## In₃GaP₄ in P4̄m2, substitutional boron on the gallium site, 1-in-4 replacement
r²SCAN+SOC results
calculated widest DOS gap near the Fermi level EF: 0.980 eV
calculated occupied-unoccupied gap: 0.980 eV
measured: In0.75Ga0.25P (P63mc): band gap 1.6 eV (nanostructure, 10 K, photoluminescence assigned to band-to-band emission)

## Sr₃Bi₂S₄Te₂ in R3̄m, substitutional barium on the strontium site (site 2 of 2), 1-in-9 replacement
HSE06+D3(BJ) results
calculated widest DOS gap near the Fermi level EF: 1.521 eV
calculated occupied-unoccupied gap: 1.521 eV

## HfS3 in P21/m
DD-RSH-CAM+SOC results
calculated widest DOS gap near the Fermi level EF: 2.241 eV
calculated occupied-unoccupied gap: 2.241 eV
measured: optical gap 2.8 eV (ZrSe3 type, optical absorption)

## CsRbH₂ in Cmmm, neutral cesium on the rubidium site, biaxial ε∥ = +1.2% on (110), 32 atoms/cell
LAK results
calculated widest DOS gap near the Fermi level EF: 3.261 eV
calculated occupied-unoccupied gap: 3.261 eV

## TiSi4C5 in I-4, neutral Si-on-C antisite (next to 4 Si), 40-atom cell
DD-RSH-CAM results
calculated widest DOS gap near the Fermi level EF: 1.881 eV
calculated occupied-unoccupied gap: 1.881 eV

## Zn2Cr3GaSe8 in R-3m, neutral Se vacancy (next to 3 Cr and 1 Zn), 28-atom cell
hybrid DFT (HSE06) results
remark: not the ground state; doubtful: the moment doesn't fit the electron count, so bands are partly filled on this k-mesh
calculated widest DOS gap near the Fermi level EF: 0.321 eV
calculated occupied-unoccupied gap: 0.000 eV
total magnetic moment per cell: 19.75 μB
largest local spin magnetic moment μ_spin: 3.534 μB

## CdZn7Se2Te6 in Pmm2
SG4 results
calculated widest DOS gap near the Fermi level EF: 0.868 eV
calculated occupied-unoccupied gap: 0.868 eV

## CsYZnTe3 in Cmcm, Ni substituting for Zn, 1 in 6
r²SCANh results
remark: doubtful
calculated widest DOS gap near the Fermi level EF: 1.237 eV

## Hf₅S₈Se₂, neutral selenium vacancy in a sheet, cell size N_atoms = 30
HSE12s results
calculated widest DOS gap near the Fermi level EF: 1.650 eV
calculated occupied-unoccupied gap: 0.000 eV
largest local spin magnetic moment μ_spin: 0.197 μB

## CdZn₃STe₃ in Pmm2, substitutional bismuth on the tellurium site (next to 2 Cd and 2 Zn), 1-in-12 replacement
hybrid DFT (HSE06) results
calculated widest DOS gap near the Fermi level EF: 0.418 eV
calculated occupied-unoccupied gap: 0.418 eV
total magnetic moment per cell: 1 μB
largest local spin magnetic moment μ_spin: 0.259 μB

## In₇NAs₆ in R3m, neutral indium vacancy (site 2 of 7), cell size N_atoms = 42
HISS results
remark: doubtful: the cell isn't fully relaxed
calculated widest DOS gap near the Fermi level EF: 0.560 eV
calculated occupied-unoccupied gap: 0.560 eV
total magnetic moment per cell: 3 μB
largest local spin magnetic moment μ_spin: 0.810 μB

## Y₆ZnGeN₈ in P4̄2m, substitutional aluminum on the germanium site, 1-in-4 replacement
hybrid DFT (HSE06) results
calculated widest DOS gap near the Fermi level EF: 1.665 eV
calculated occupied-unoccupied gap: 0.000 eV